{"compound": "LiAlSe2", "space_group": "P212121", "method": "r²SCAN", "average volume per atom [Å^3/atom]": 23.9}
{"compound": "ZnWTeO6", "space_group": "P21212", "method": "r²SCAN", "modulus of elasticity in shear [GPa]": 30.4, "modulus of elasticity in tension [GPa]": 79}
{"compound": "Na2VIO7", "space_group": "P-1", "method": "r2SCAN+U", "mass density [g/cm^3]": 3.95, "signed distance to the hull of all other phases (positive above) [meV per atom]": 42}
{"compound": "Sr4Ag2C6Se5", "space_group": "R32", "method": "r2SCAN+rVV10", "modulus of elasticity in shear [GPa]": 31, "modulus of elasticity in tension [GPa]": 81}
{"compound": "Na9PdO5", "space_group": "R3m", "method": "r²SCAN", "mass density [g/cm^3]": 2.95, "signed distance to the hull of all other phases (positive above) [meV per atom]": 108, "cohesive energy [eV per atom]": 3.05, "DOS at the Fermi level [per eV per atom]": 0.09}
{"compound": "MgIn2Te4", "space_group": "I-4", "method": "r2SCANh", "total magnetic moment per atom [μB per atom]": 0.00}
{"compound": "KMgSb", "space_group": "P4/nmm", "experiment": "volume = 31.65 Å³/atom (diffraction)", "method": "r²SCAN", "average volume per atom [Å^3/atom]": 31.9}
{"compound": "Mg2Hf5O12", "space_group": "P-1", "method": "r²SCAN", "modulus of elasticity in shear [GPa]": 80, "modulus of elasticity in tension [GPa]": 210}
{"compound": "Ca2In2Te3", "space_group": "R-3m", "method": "r²SCAN", "total magnetic moment per atom [μB per atom]": 0.00}
{"compound": "Cs2Nb3Tc3Te6", "space_group": "P-6", "method": "r2SCAN+rVV10", "mass density [g/cm^3]": 6.45, "signed distance to the hull of all other phases (positive above) [meV per atom]": -59, "cohesive energy [eV per atom]": 4.77}
{"compound": "Li9Mn4Ge3O16", "space_group": "R3", "method": "r²SCAN", "calculated bandgap [eV]": 0.00}
{"compound": "Tl4TiSe4", "space_group": "P21/c", "method": "r2SCAN+rVV10", "formation energy per atom [eV per atom]": -0.76}
{"compound": "Se", "space_group": "C2/c", "experiment": "Se (P3121): band gap = 1.8 eV (298 K)", "method": "GGA-PBE", "calculated bandgap [eV]": 0.00}
{"compound": "B1 CdSe", "experiment": "CdSe (P63mc): band gap = 1.75 eV (298 K)", "method": "HSE", "calculated bandgap [eV]": 0.35}
{"compound": "CaNi3", "space_group": "R-3m", "method": "GGA-PBE", "bulk elastic modulus [GPa]": 106}
{"compound": "NpCl4", "space_group": "I41/amd", "experiment": "density = 4.96 g/cm³ (298 K)", "method": "r²SCAN", "mass density [g/cm^3]": 4.78, "signed distance to the hull of all other phases (positive above) [meV per atom]": -59, "cohesive energy [eV per atom]": 4.05}
{"compound": "RbLuHfO4", "space_group": "P21/m", "method": "HSE", "calculated smallest valence-to-conduction band separation at the same k-point [eV]": 5.33, "mass density [g/cm^3]": 6.61, "signed distance to the hull of all other phases (positive above) [meV per atom]": 14}
{"compound": "LiYbAs", "space_group": "P-62m", "system": "no spin", "method": "r²SCAN", "average volume per atom [Å^3/atom]": 20.1}
{"compound": "VNiSb", "space_group": "F-43m", "method": "r2SCAN+rVV10", "average volume per atom [Å^3/atom]": 16.6}
{"compound": "Y3Mn2Co13", "space_group": "Cmmm", "method": "r²SCAN", "total magnetic moment per atom [μB per atom]": 1.53}
{"compound": "LiYSiSe4", "space_group": "P21", "method": "r²SCAN", "calculated smallest valence-to-conduction band separation at the same k-point [eV]": 2.67}
{"compound": "MgAu2Sn3Bi3", "space_group": "R3m", "method": "r²SCAN", "modulus of elasticity in shear [GPa]": 11, "modulus of elasticity in tension [GPa]": 30}
{"compound": "CsMgSb", "space_group": "P63/mmc", "method": "r²SCAN", "bulk elastic modulus [GPa]": 21}
{"compound": "LiFe5O8", "space_group": "R-3m", "experiment": "Li0.5Fe2.5O4 (alloy): optical gap = 2.4 eV (absorption edge, (111) epitaxial film on sapphire)", "method": "HSE", "calculated bandgap [eV]": 2.44}
{"compound": "Li2MnAlH6", "space_group": "P21/c", "method": "r²SCAN", "average volume per atom [Å^3/atom]": 7.0}
{"compound": "K2Pb2Ge2O7", "space_group": "P-3", "method": "r²SCAN", "average volume per atom [Å^3/atom]": 17.6}
{"compound": "Cs2NaOsO6", "space_group": "Fmm2", "method": "r²SCAN", "average volume per atom [Å^3/atom]": 17.0}
{"compound": "Lu2TeO6", "space_group": "P212121", "method": "r²SCAN", "mass density [g/cm^3]": 8.06, "signed distance to the hull of all other phases (positive above) [meV per atom]": 9, "cohesive energy [eV per atom]": 5.85}
{"compound": "CdGaAlTe4", "space_group": "I-4", "method": "r2SCAN with spin-orbit coupling", "valence-band-edge valley splitting calculated with r²SCAN [meV]": 0.000}
{"compound": "LiYCl4", "space_group": "I41/a", "method": "r2SCANh", "total magnetic moment per atom [μB per atom]": 0.00}
{"compound": "CuGaSiSe4", "space_group": "I-4", "method": "Slack's formula on r2SCAN+rVV10's elastic constants", "κL (Slack, 300 K) [W/m-K]": 6.3}
{"compound": "ScPtCu", "space_group": "Pmma", "method": "r²SCAN", "average volume per atom [Å^3/atom]": 16.5}